Calculated properties

| crystal | symmetry | case | theory | remark | result | measured |
|---|---|---|---|---|---|---|
| selenium | P3$_{1}$21, #152 | - | HSE06 | - | computed E$_{g}$ (direct) 1.087 eV | smallest direct gap 1.95 eV (at an unstated temperature) |
| KMgSb | P4/nmm, #129 | -3% equibiaxial strain in (001) | PBE | - | strain energy 10.04 meV/atom; average in-plane normal stress (+ tensile, − compressive) -1.717 GPa | - |
| V$_{3}$O$_{2}$F$_{4}$ | Pmn2$_{1}$, #31 | - | PET-OMat-S (machine-learned potential) | - | minimum optical phonon frequency ω$_{min}$ at the Γ point (imaginary modes negative) 95.15 cm^-1 | - |
| Li8GeO6 | R-3 | on the lattice of Li8SnO6 | PBE | - | orientationally averaged effective hole mass (harmonic average) 3.003 m₀ | - |
| NaVO$_{2}$ | C2/m, #12 | +0.5% equibiaxial strain in (001) | SevenNet-0 (machine-learned potential) | - | strain energy 0.400 meV/atom; average in-plane normal stress (+ tensile, − compressive) 1.137 GPa | - |
| SnGeSi$_{2}$Te$_{8}$ | P3, #143 | - | PBE | - | density of states N(E) averaged over approximately E$_{F}$ ± 0.4 eV 0.773 states/eV per atom | - |
| In$_{2}$GaP$_{3}$ | Cm, #8 | - | GLLB-SC | - | orientationally averaged effective hole mass (harmonic average) 0.219 m₀ | - |
| InAlPSb | P3m1, #156 | (10-10) in-plane biaxial strain of -2.4%, no out-of-plane cell relaxation | r²SCAN | - | density of states N(E) averaged over approximately E$_{F}$ ± 0.2 eV 0.029 states/eV per atom; strain energy 14.92 meV/atom; average in-plane normal stress (+ tensile, − compressive) -3.843 GPa | - |
| TiCrN2 | P4/mmm | -2.4% biaxial strain in the (110) plane | MACE-MPA-0 (machine-learned potential) | - | strain energy 17.19 meV/atom; average in-plane normal stress (+ tensile, − compressive) -14.89 GPa | - |
| wurtzite GaSb | P63mc | - | WC | - | ΔE$_{f}$ -0.11 eV/atom | GaSb (F-43m): formation enthalpy -41.84 kJ/mol, or -0.2168 eV/atom (298 K) |
| niobium ditelluride | - | 2D form | PBE | without LO-TO splitting | highest optical phonon frequency at Γ 241 cm^-1 | - |
| TiO2 | Fm-3m | on the lattice of ZrO2 | PBEsol | - | orientationally averaged effective hole mass (harmonic average) 0.556 m₀ | unstrained TiO2 (anatase, I41/amd): hole mass 0.8 m_e (298 K) |
| Ge$_{5}$SiN$_{8}$ | R-3m, #166 | -3% equibiaxial strain in (0001) | PBE | - | electron effective mass 0.39 m₀ | - |
| InAl$_{2}$P$_{3}$ | P3m1, #156 | - | PBE+D3(BJ) | doubtful: it includes the strain energy of another functional's geometry | ΔE$_{f}$ -0.43 eV/atom | - |
| SnSSe | P3m1 | - | LDA | doubtful: it includes the strain energy of another functional's geometry | ΔE$_{f}$ -0.41 eV/atom | - |
| NiCuZn$_{2}$ | Pmmm, #47 | - | PBE | - | density of states N(E) averaged over approximately E$_{F}$ ± 0.2 eV 0.411 states/eV per atom; mean Fermi velocity ⟨v$_{F}$⟩ 6.561 10⁵ m/s; G$_{VRH}$ 41.55 GPa; Young's modulus (Voigt–Reuss–Hill average) 112.6 GPa; Hill-averaged Poisson ratio 0.355; polycrystalline longitudinal sound velocity 4.700 km/s | - |
| hcp Ag | P63/mmc | - | BLYP | - | bulk elastic modulus 78 GPa | Ag (fcc, Fm-3m): bulk modulus 103 GPa (isothermal) |
| CoNiAu$_{2}$Sn$_{4}$ | C2/m, #12 | -4.5% equibiaxial strain in (001) | PBEsol | - | density of states N(E) averaged over approximately E$_{F}$ ± 0.2 eV 0.457 states/eV per atom; strain energy 39.68 meV/atom; average in-plane normal stress (+ tensile, − compressive) -7.420 GPa | - |
| Sb | Im-3m | - | PBE | - | density of states N(E) averaged over approximately E$_{F}$ ± 0.2 eV 0.635 states/eV per atom; mean Fermi velocity ⟨v$_{F}$⟩ 14.07 10⁵ m/s; total energy with respect to the R-3m structure 234.2 meV/atom | - |
| cubic zinc sulphide | - | uniaxially strained by -2% along [111] | PBEsol | - | strain energy 3.075 meV/atom; uniaxial stress (tension positive) -2.419 GPa | - |
| NbV | Cmmm, #65 | +1.2% equibiaxial strain in (010) | PBE | - | density of states N(E) averaged over approximately E$_{F}$ ± 0.2 eV 1.710 states/eV per atom; mean Fermi velocity ⟨v$_{F}$⟩ 3.833 10⁵ m/s; strain energy 3.165 meV/atom; average in-plane normal stress (+ tensile, − compressive) 2.277 GPa | - |
| LaSb$_{2}$FeO$_{6}$ | R3, #146 | - | PBEsol | - | orientationally averaged effective hole mass (harmonic average) 2.910 m₀; highest spin magnetic moment among all atomic sites 3.914 μB | - |
| AgGaSSe | Amm2, #38 | - | PBE+D3(BJ) | - | volume 20.2 Å^3/atom | - |
| Sn$_{3}$SiC$_{4}$ | P-43m, #215 | - | LDA | - | orientationally averaged effective hole mass (harmonic average) 0.512 m₀ | - |